Calculated properties

crystal & space group & case & theory & remark & computed smallest direct gap [eV] & expt. \\
\hline
orthorhombic MgSiPSb & I2_12_12_1 & - & GW (G0W0@r²SCAN) & - & 1.484 & - \\
rhombohedral MgCaSe2 (magnesium calcium selenide) & R3m & - & r2SCAN meta-GGA & - & 3.189 & - \\
alpha-AgGaO2 & - & ε_biax = -3% in the (0001) plane, all other strains zero & DD-r²SCANH & - & 3.766 & unstrained AgGaO2 (Pna21): band gap 2.2 eV (powder) \\
rhombohedral ZrSe2 (zirconium selenide) & R-3m & (0001) biaxial strain, ε = +1.5% & rev-vdW-DF2 & - & 1.047 & unstrained ZrSe2 (P-3m1): smallest direct gap 1.61 eV \\
In2Ga2SbAs3 & R3m & - & PBEsol0 & - & 0.578 & - \\
2H-MoTe2 & P63/mmc & +1.5% shear strain between [1-100] and [0001] & GW (G0W0@PBEsol) & - & 1.275 & unstrained MoTe2 (P63/mmc): smallest direct gap 1.03 eV (room-temperature photoluminescence) \\
hexagonal YVN2 (yttrium vanadium nitride) & P6_3/mmc & same cell size and shape as YNbN2 & DFT (PBEsol) & doubtful: the gap is so narrow that the bands may be crossed or inverted & 0.301 & - \\
orthorhombic ScAsO4 & Cmmm & - & HSE06 hybrid DFT & - & 2.662 & - \\